Calculated properties

Ca4PtAg (C2/c), +2.4% biaxial strain in the (001) plane | PET-OMat-S (machine-learned potential) | average volume per atom: 31.6 Å³/atom
trigonal Sn₃SeTe₂ (#164) | GGA-PBEsol | average volume per atom: 29.4 Å³/atom
In6TaVO8 (Pmm2), +0.8% biaxial strain in the (001) plane | GGA-PBEsol | average volume per atom: 18.6 Å³/atom
tetragonal silicon carbide (#115) | N12 | average volume per atom: 10.0 Å³/atom; vs expt.: SiC (R3m): volume 10.34 Å³/atom (diffraction)
monoclinic Si₂H₄O₂SSe (#7) | r2SCAN+D3(BJ) | average volume per atom: 14.1 Å³/atom
monoclinic ordered In₀.₅Al₀.₅P₀.₅Sb₀.₅ (#11), under biaxial strain of -1% in the (001) plane | GGA-PBEsol | average volume per atom: 21.8 Å³/atom
Ba2HgAs2 (Cmc21), -1.6% biaxial strain in the (001) plane | PET-OMat-S (machine-learned potential) | average volume per atom: 33.3 Å³/atom
orthorhombic Pt₂MnZr (#47) | r2SCAN meta-GGA (remark: not the ground state) | average volume per atom: 16.4 Å³/atom
Mg6SnAl (P4/mmm) | r2SCAN meta-GGA | average volume per atom: 21.3 Å³/atom
fluorite-type Sn₂Pt (#225), under biaxial strain of +1.5% in the (111) plane | HISS+SOC | average volume per atom: 22.4 Å³/atom; vs expt.: unstrained Sn2Pt (Fm-3m): volume 22.19 Å³/atom (diffraction)
Ca2CrO3I (P4/nmm) | PET-OMat-S+D3(BJ) (machine-learned potential) | average volume per atom: 16.7 Å³/atom
orthorhombic NbTi₂N₃ (#71), under biaxial strain of -1% in the (010) plane | PET-MAD-S 1.6 (machine-learned potential) | average volume per atom: 9.8 Å³/atom